According to DFT-LDA, HgZn (space group P4/mmm) has a K0 of 77 GPa.
At the GGA-PBE level, orthorhombic In5GaN6 (space group Pmm2) shows a K0 of 127 GPa.
At the PET-OMAD-S+D3(BJ) (machine-learned potential) level, In2AlSb3 (space group C2221) shows a K0 of 49 GPa.
At the SevenNet-l3i5 (machine-learned potential) level, tetragonal PdCoGeSi (space group P4mm) (remark: doubtful: it relaxed to a cell whose proportions differ from the given one's by over 8%) shows a K0 of 132 GPa.
According to GGA-PBEsol, tetragonal ordered Nb0.5Ta0.5Si (space group P4/mmm) has a K0 of 167 GPa.
According to optB86b-vdW, cubic TaGe (space group Fm-3m) has a K0 of 158 GPa.
At the MACE-MPA-0 (machine-learned potential) level, monoclinic Ga7SbAs8 (space group Pm) shows a K0 of 51 GPa.
At the PET-OMat-S (machine-learned potential) level, orthorhombic RuWO5 (space group Pmma) shows a K0 of 232 GPa.
At the GGA-PBEsol level, tetragonal zirconium orthogermanate (space group I-4m2) shows a K0 of 180 GPa. As measured, ZrGeO4 (I41/a) has a bulk modulus of 238 GPa.
According to PBE+D3, AgGaTe2 (space group I-42d) has a K0 of 46 GPa. When it is measured, the bulk modulus is 41.2 GPa (by x-ray diffraction under pressure, on a powder).
At the GGA-PBE level, zinc-blende niobium mononitride shows a K0 of 227 GPa. As measured, NbN (hexagonal epsilon, P63/mmc) has a bulk modulus of 373 GPa (ceramic, 300 K, ultrasonic measurements).
At the SevenNet-0 (machine-learned potential) level, Nb2SnO6 (space group P-3m1) shows a K0 of 144 GPa.
According to PET-OMat-S (machine-learned potential), rhombohedral Fe3TeO6 (space group R3) has a K0 of 119 GPa.
At the SevenNet-l3i5 (machine-learned potential) level, trigonal ScCu2InO4 (space group P-3m1) shows a K0 of 126 GPa.
At the rigid-ion Morse (force field) level, MgZnGe2O6 (space group R3) shows a K0 of 189 GPa.
According to MACE-MPA-0 (machine-learned potential), tetragonal Ru2Co3Au3 (space group P4mm) has a K0 of 165 GPa.
At the SevenNet-l3i5 (machine-learned potential) level, HgSO4 (space group Pmn21) (on the lattice of CdSO4) shows a K0 of 67 GPa.
At the SevenNet-0 (machine-learned potential) level, Sr5Zr3Si8 (space group C2) shows a K0 of 55 GPa.
According to PET-OMAD-S+D3(BJ) (machine-learned potential), wurtzite cadmium(II) sulfide has a K0 of 65 GPa. Measurements on it find a bulk modulus of 59 GPa (hexagonal, polycrystal, 293 K).
At the r2SCAN+D3(BJ) level, cubic elemental bismuth (space group Im-3m) shows a K0 of 60 GPa. In the lab, Bi (trigonal, R-3m) shows a bulk modulus of 32.5 GPa (single crystal, 300 K, Reuss value derived from single-crystal elastic constants).
At the MACE-MPA-0 (machine-learned potential) level, CdZn5S3Se3 (space group P3m1) shows a K0 of 58 GPa.
According to PET-MAD-S 1.6 (machine-learned potential), InAu2Sb3 (space group Imm2) has a K0 of 61 GPa.
According to GFN1-xTB (tight binding), monoclinic ordered AlP0.375As0.625 (space group Pm) has a K0 of 69 GPa.
According to SevenNet-0+D3(BJ) (machine-learned potential), Zr2O3Se (space group Pmm2) has a K0 of 78 GPa.